First-principles data

With HSE, we obtain for Cd2Pt in Fm-3m a heat of formation of -0.3 eV atom⁻¹.
Calculations on TaNi2 in P6/mmm with r²SCAN yield a density of states within about 0.2 eV of the Fermi energy of 1.229 states/eV per atom and a mean Fermi velocity ⟨vF⟩ of 3.489 10⁵ m/s.
Calculations on CsRb2At3 in P-3m1 (+0.5% biaxial strain in the (0001) plane) with MS0 yield a cell volume per atom of 58 Å3/atom.
With PET-OMat-S (machine-learned potential), we obtain for Ca2LaS3 in P-3m1 (remark: without LO-TO splitting) a highest optical phonon frequency at Γ of 290 cm-1.
With r²SCAN, we obtain for Al2InSc2N5 in R-3m (-1.2% isotropic strain within the (0001) plane) a strain perpendicular to the (0001) plane of 0.441 %.
Calculations on BaAgSb in P-6m2 with r²SCAN (remark: without LO-TO splitting) yield a highest optical phonon frequency at Γ of 147 cm-1.
Calculations on BiNbLu2O8 in C2 with GGA-PBEsol yield a cell volume per atom of 12 Å3/atom.
With PET-OMat-S (machine-learned potential), we obtain for Au4Ge4BiSb3 in P3m1 (remark: doubtful: it relaxed to a cell whose proportions differ from the given one's by over 8%) a heat of formation of 0.1 eV atom⁻¹.
Calculations on InCdLiSe3 in Cm with r²SCAN yield a softest optical mode frequency at q = 0 (negative if unstable) of 46.85 cm-1, an average electronic part of the relative permittivity of 5.729 and a mean long-wavelength refractive index of 2.393.
Calculations on CdRbCl2Br in P4/mmm with r²SCAN yield a cell volume per atom of 30 Å3/atom.
With WC, we obtain for AlZnMgBa in F-43m (P = 1.5 GPa) (remark: without LO-TO splitting) a highest optical phonon frequency at Γ of 214 cm-1.
With r²SCAN, we obtain for delta-caesium lead triiodide in Pnma a heat of formation of -1.4 eV atom⁻¹. In experiments on CsPbI3 (Pnma), the formation enthalpy is -538.9 kJ/mol (solution calorimetry in DMSO).
Calculations on MnTiBaP2O in Pmmm (in the BaTiMnAs2O lattice) with HSE (remark: doubtful; without LO-TO splitting) yield a highest optical phonon frequency at Γ of 511 cm-1.
With r²SCAN, we obtain for AlAg in I4_1/amd (in the AgIn lattice) a ρ0λ along c of 9.145 10⁻¹⁶ Ω m².
With DFT-LDA, we obtain for Na2K2SiO4 in C2/m a calculated band gap of 0.6 eV.
Calculations on Zr3C2Si in P6_3/mmc with GGA-PBEsol yield a density of states within about 0.4 eV of the Fermi energy of 0.277 states/eV per atom, a shear modulus (VRH average) of 125.4 GPa, a Hill-averaged Young's modulus of 305.0 GPa, an elastic tensor component C11 of 336.6 GPa, an elastic tensor component C12 of 94.45 GPa and an elastic tensor component C13 of 108.2 GPa.